{"formula": "Sn3Se3S2Te", "sg": "P1, no. 1", "xc": "HSE", "calculated Eg (direct) [eV]": 1.324}
{"formula": "ZnCd2BeS4", "sg": "R3m, no. 160", "case": "[11-20] axis strained uniaxially by -1.2%", "xc": "DD-RSH-CAM", "calculated Eg (direct) [eV]": 3.061}
{"formula": "HfTlS2Cl", "sg": "P21/m, no. 11", "case": "[010] axis strained uniaxially by +1.5%", "xc": "MS2", "calculated Eg (direct) [eV]": 1.614}
{"formula": "InCl2Br", "sg": "C2/m", "case": "+3% shear strain between [010] and [001]", "xc": "LAK", "calculated Eg (direct) [eV]": 4.152}
{"formula": "β-Ga2O3", "case": "+1.5% (010) biaxial strain", "xc": "DD-r²SCANH", "calculated Eg (direct) [eV]": 5.320, "experimental value": "unstrained Ga2O3 (β, C2/m): smallest direct gap = 4.9 eV (ARPES)"}
{"formula": "hexagonal Y2O3", "sg": "P-3m1, no. 164", "case": "+0.8% (0001) biaxial strain", "xc": "HSE", "calculated Eg (direct) [eV]": 6.005, "experimental value": "unstrained Y2O3 (Ia-3): band gap = 5.8 eV"}
{"formula": "MgBe3Te4", "sg": "P-43m, no. 215", "xc": "SCAN+rVV10", "calculated Eg (direct) [eV]": 2.371}
{"formula": "HfTi2S6", "sg": "P-31m", "case": "-1.5% biaxial strain in the (0001) plane", "xc": "HSE06+D3(BJ)", "calculated Eg (direct) [eV]": 1.483, "strain energy Es [meV/atom]": 5.372, "mean in-plane normal stress in the tension-positive convention [GPa]": -3.097}
{"formula": "RuOsAs4", "sg": "P2/m, no. 10", "xc": "HSE", "calculated Eg (direct) [eV]": 1.613}
{"formula": "SnZr3O8", "sg": "P-43m, no. 215", "xc": "HSE12s+SOC", "calculated Eg (direct) [eV]": 6.223}
{"formula": "BeO", "sg": "P63/m", "xc": "GW (G₀W₀@HSE06)", "calculated Eg (direct) [eV]": 9.553, "experimental value": "BeO (P63mc): band gap = 10.5 eV (300 K, average over anisotropy)"}
{"formula": "VAg3Te4", "sg": "P-43m, no. 215", "case": "+2% (110) biaxial strain, out-of-plane dimension fixed", "xc": "GGA-PBEsol", "calculated Eg (direct) [eV]": 0.611}
{"formula": "PbGeO4", "sg": "P-421m, no. 113", "case": "in the SnGeO4 lattice", "xc": "HSE", "calculated Eg (direct) [eV]": 2.029}
{"formula": "InGa2P2As", "sg": "I-4m2", "xc": "HSE", "calculated Eg (direct) [eV]": 1.640}
{"formula": "Ga2Au2Se3S", "sg": "Pm, no. 6", "xc": "HSE06+D3", "calculated Eg (direct) [eV]": 2.116}
{"formula": "AlSc2N3", "sg": "I4/mmm, no. 139", "xc": "WC", "calculated Eg (direct) [eV]": 0.343}
{"formula": "AgYBaSe3", "sg": "Cmcm, no. 63", "xc": "r²SCAN+D3(BJ)", "calculated Eg (direct) [eV]": 1.944}
{"formula": "TlMgRbF4", "sg": "I4mm, no. 107", "xc": "rSCAN", "calculated Eg (direct) [eV]": 4.563}
{"formula": "In4PAsSb2", "sg": "I-4, no. 82", "xc": "M06-SX", "calculated Eg (direct) [eV]": 0.559}
{"formula": "NbBiO4", "sg": "Cmc21, no. 36", "case": "[010] axis strained uniaxially by +0.75%", "xc": "r²SCAN", "calculated Eg (direct) [eV]": 3.149, "experimental value": "NbBiO4 (P-1): optical gap = 3.36 eV (at an unstated temperature, by diffuse reflectance, on a polycrystal)"}
{"formula": "BaSe", "sg": "R3m, no. 160", "xc": "HSE", "calculated Eg (direct) [eV]": 3.263, "experimental value": "BaSe (NaCl type, Fm-3m): smallest direct gap = 3.66 eV (single crystal, 2 K, direct gap at X point)"}
{"formula": "GaAlN2", "sg": "P4/nmm", "xc": "sX-LDA", "calculated Eg (direct) [eV]": 3.274}
{"formula": "ScGaN2", "sg": "Pmn21", "case": "on the lattice of ScInN2", "xc": "r²SCAN", "calculated Eg (direct) [eV]": 2.362}
{"formula": "Sn2ZrSe6", "sg": "R-3, no. 148", "xc": "sX-LDA", "calculated Eg (direct) [eV]": 0.841}
{"formula": "TlYTe2", "sg": "R-3m, no. 166", "xc": "HSE", "calculated Eg (direct) [eV]": 1.996}
{"formula": "HgLi2SiSe2Te2", "sg": "Fmm2, no. 42", "xc": "LMBJ", "calculated Eg (direct) [eV]": 1.219}
{"formula": "GaLuTe3", "sg": "Cmc21, no. 36", "xc": "DD-PBE0", "calculated Eg (direct) [eV]": 0.982}
{"formula": "Hf4Sr3BaO12", "sg": "P4/mmm, no. 123", "case": "in the BaSr3Ti4O12 lattice", "xc": "HSE12s", "calculated Eg (direct) [eV]": 5.858}
{"formula": "AlGa2N2P", "sg": "Imm2, no. 44", "case": "+2.4% (001) biaxial strain, out-of-plane dimension fixed", "xc": "r²SCAN0", "calculated Eg (direct) [eV]": 2.054}
{"formula": "defect chalcopyrite Ga2MgSe4", "case": "in the MgAl2Se4 lattice", "xc": "DD-r²SCANH", "calculated Eg (direct) [eV]": 3.409, "experimental value": "unstrained Ga2MgSe4 (defect chalcopyrite-like, tetragonal, I-4): band gap = 2.96 eV (powder, 300 K, UV-Vis-NIR diffuse reflectance)"}
{"formula": "Cu2MgGeTe4", "sg": "I-42m, no. 121", "case": "under an applied pressure of 2 GPa", "xc": "HISS", "calculated Eg (direct) [eV]": 1.513}
{"formula": "ordered AlP0.5Sb0.5", "sg": "Pmc21, no. 26", "case": "-0.5% (001) biaxial strain", "xc": "PBE0", "calculated Eg (direct) [eV]": 2.118}